Ga3Al2P2As3 in Imm2, (100) face, t_film = 8.0 Å by HSE06@PBE => calculated Eg^dir 1.875 eV
CaLaAlO4 in I4mm, (100) face, t_film = 5.6 Å by r2SCAN meta-GGA => calculated Eg^dir 2.460 eV
SiGe in Pmm2 by GLLB-SC => calculated Eg^dir 1.053 eV
Al5P2As3 in Imm2, (100) face, t_film = 5.9 Å by HSE06@PBE => calculated Eg^dir 1.139 eV
In4AlP3As2 in R3m, (11-20) face, t_film = 8.2 Å by DFT-LDA => calculated Eg^dir 1.259 eV
Ga2Al3As5 in Imm2, (100) face, t_film = 4.1 Å by PBE0@PBE => calculated Eg^dir 3.157 eV
monoclinic ZrO2 in P2_1/c, (010) face, t_film = 5.2 Å by HSE06@PBE => calculated Eg^dir 3.696 eV; vs observed: bulk ZrO2 (monoclinic, P21/c): smallest direct gap 5.3 eV (electron energy loss spectroscopy)
Au2SO4 in Fddd, atomically thin sheet, 4 ML by r²SCAN+rVV10 => calculated Eg^dir 1.722 eV
beta-cristobalite SiO2 in I-42d by DFT (PBE) => calculated Eg^dir 5.711 eV; vs observed: SiO2 (P42/mnm): optical gap 8.75 eV (single crystal, 290 K, optical absorption threshold)
wurtzite-derived MgGeN2, (100) face, t_film = 5.5 Å by HSE06@PBE => calculated Eg^dir 2.791 eV; vs observed: MgGeN2 (Pna21): band gap 4.28 eV (film, optical transmittance)
H4NF in P63mc, (10-10) surface, 7.5 Å film by HSEsol => calculated Eg^dir 7.479 eV
Ge in Cmcm, (001) face, 6.6 Å slab, dangling bonds saturated with H by DFT (PBEsol) (remark: doubtful: the k-points may have missed a band edge, or a crossing of bands) => calculated Eg^dir 0.660 eV
α-cristobalite-like CO2, (100) face, t_film = 6.0 Å by DFT (PBEsol) => calculated Eg^dir 4.854 eV
GeSi3 in P3m1, (11-20) surface, 11.7 Å film, hydrogen-capped by PBE0@PBE => calculated Eg^dir 2.818 eV
SnSiO4 in I4_1/amd, (110) face, t_film = 11.6 Å by HSE06@PBE => calculated Eg^dir 3.395 eV
AlBNAs in R3m, (11-20) face, t_film = 4.9 Å by DFT-LDA => calculated Eg^dir 0.303 eV
ferroelectric orthorhombic HfO2, (100) face, t_film = 10.4 Å by DFT (PBEsol) => calculated Eg^dir 4.117 eV; vs observed: bulk HfO2 (monoclinic, P21/c): smallest direct gap 5.61 eV (powder, 300 K, diffuse reflectance)
KNaGeF6 in F-43m, (110) face, t_film = 8.8 Å by revPBE+D3(BJ) => calculated Eg^dir 5.308 eV
Sc2O3 in C2/m by PW91 => calculated Eg^dir 3.970 eV; vs observed: Sc2O3 (Ia-3): band gap 5.9 eV (single crystal)
MoTeSe in C2/m, atomically thin sheet, 1L by HSE06@PBE => calculated Eg^dir 1.722 eV
hexagonal LiI by TPSS => calculated Eg^dir 4.698 eV; vs observed: LiI (P63mc): optical gap 6.12 eV (film, exciton spectrum)
Ga2AlSb3 in P3m1 by SCAN => calculated Eg^dir 0.276 eV
MgZnO2 in R-3m by HSE06+D3(BJ) => calculated Eg^dir 4.818 eV; vs observed: MgZnO2 (alloy, P63mc): band gap 4.5 eV (film)
antifluorite Li2Te, (111) face, t_film = 7.4 Å by HSE06@PBE => calculated Eg^dir 3.799 eV
In2PSb in R3m, (11-20) face, t_film = 4.4 Å by DFT (PBEsol) => calculated Eg^dir 1.690 eV
PbS in P63mc, (10-10) surface, 10.7 Å film by HSE06 hybrid DFT => calculated Eg^dir 1.356 eV; vs observed: bulk PbS (rocksalt, Fm-3m): smallest direct gap 0.41 eV (300 K, direct)
BaSrPI in R3m, (11-20) face, t_film = 4.6 Å by HSE06@PBE => calculated Eg^dir 1.981 eV
Mg2PCl in P-6m2, (11-20) face, t_film = 4.5 Å by DFT (PBEsol) => calculated Eg^dir 2.251 eV
Ga5P2As3 in R3m, (11-20) surface, 7.9 Å film by PBEsol+D3 => calculated Eg^dir 1.569 eV; vs observed: bulk GaAs0.6P0.4 (alloy, F-43m): band gap 1.91 eV (300 K)
Pb3S2Se in P-3m1 by DFT (PBE) => calculated Eg^dir 0.275 eV
Sn2GeSe6 in P-31m, atomically thin sheet, 1L by PBEsol+D3 => calculated Eg^dir 0.856 eV
Mg4ZnO5 in Immm, (010) face, t_film = 8.4 Å by HSE06@PBE => calculated Eg^dir 4.487 eV